First-principles data

Crystal; Space group; System; Theory; Volume [Å³/atom]; experiment
ZrTa2TiB4; Pmm2, No. 25; -; r2SCAN; 11.6; -
Zn3Y2Mn; P4/mmm; -; PBEsol; 18.8; -
Zn5Ag; P4/mmm; -; PBEsol; 14.5; -
B19 TiAu martensite; -; -3% biaxial strain in the (100) plane; PBEsol; 15.7; unstrained TiAu (Pm-3m): volume = 17.23 Å³/atom (diffraction)
PdInNiSn2; P3m1, No. 156; -; HSE06; 19.4; -
magnesium silicide (Mg2Si); P4/nmm, No. 129; -; LDA; 19.1; Mg2Si (Fm-3m): volume = 21.34 Å³/atom (diffraction)
ZrTiNbN3; Imm2, No. 44; -; TM; 10.8; -
In2GaAlSb4; Cm, No. 8; -; PBEsol; 31.7; -
Ti8CuAgZn2; I4/mmm; -; HSE03; 16.2; -
SnSi2Ge2; Cm; -; GFN1-xTB (tight binding); 24.6; -
Nd2BiO2; I4/mmm, No. 139; -; HSE06; 22.8; -
HfTiZn; P4/nmm, No. 129; -; r2SCAN; 17.9; -
Sr3La4O9; R3; -; BEEF-vdW; 19.1; -
Ru5Ni; P-6m2, No. 187; at 20 GPa; r2SCAN; 12.4; -
MgIn2SeSTe2; P1, No. 1; -; LDA; 29.7; -
TiMoZn4; P4/mmm, No. 123; -; HSE06; 14.8; -
TaS4; P4/mcc, No. 124; -; PET-OMAD-S (machine-learned potential); 18.1; -
KPbTlBr6; P312, No. 149; -; SevenNet-l3i5+D3(BJ) (machine-learned potential); 36.5; -
MgY2Zn; P4/mmm, No. 123; -; r2SCAN; 25.2; -
KMgCuSe2; P2/c, No. 13; -; r²SCAN+SOC; 26.4; -
Zr2Pt2GeSi; R3m, No. 160; -; SevenNet-0 (machine-learned potential); 19.6; -
Sr3Hg2Mg2P4; P-3m1, No. 164; -; r2SCAN; 24.7; -
PdRh2; I4/mmm; -; LDA; 13.6; -
r-boron nitride; -; +2% biaxial strain in the (0001) plane; r²SCAN+rVV10; 9.1; unstrained BN (F-43m): volume = 5.91 Å³/atom (diffraction)
SnGe5Pb2; Cmm2; -; HSE06; 28.6; -
Hf2TiCoV4Ge4; Amm2; -; PET-OMat-S (machine-learned potential); 15.7; -
ZrNbN2; C2/m, No. 12; -; r²SCAN-L; 11.4; -
KGeO6I; P312, No. 149; -1.2% uniaxial strain along [1-100]; PBEsol0; 14.3; -
Cu3InSb; P-6m2; -; vdW-DF3-opt1; 17.2; -
Au3Zn; Pm-3m; -; MACE-MPA-0 (machine-learned potential); 17.2; Au3Zn (Cmce): volume = 16.26 Å³/atom (diffraction)
Pb2MgSnTe4; P2/m, No. 10; -; PBEsol; 31.0; -
Cu3Ge; Pm-3m; -; r²SCAN+rVV10; 12.3; -